First-principles data

1. LiCd2GaTe4 (space group I-42m): PBEsol volume 31.8 Å³/atom
2. Cr4InGa (space group P4/nmm): r2SCAN (remark: doubtful: the cells may be in different spin or electronic states, so their differences needn't come from the stated change) volume 14.1 Å³/atom
3. Cu<sub>5</sub>Co<sub>6</sub>Ga (space group Cmmm): PBEsol volume 11.1 Å³/atom
4. FePd5Sb (space group P4/mmm), -2.25% uniaxial strain along [110]: MACE-MPA-0 (machine-learned potential) volume 16.6 Å³/atom
5. δ′-niobium nitride, [11-20] axis strained uniaxially by +1.5%: PET-OMat-S (machine-learned potential) volume 11.0 Å³/atom; vs observed: unstrained NbN (P63/mmc): volume = 10.55 Å³/atom (diffraction)
6. Mo2PtCo5 (space group Amm2): mBEEF volume 11.9 Å³/atom
7. C<sub>20</sub>H<sub>10</sub>I<sub>8</sub>O<sub>4</sub> (space group P-1): SevenNet-l3i5+D3(BJ) (machine-learned potential) volume 16.1 Å³/atom
8. Cs<sub>2</sub>CuAuCl<sub>2</sub>Br<sub>4</sub> (space group I4/mmm), [100] axis strained uniaxially by -2%: r2SCAN volume 31.4 Å³/atom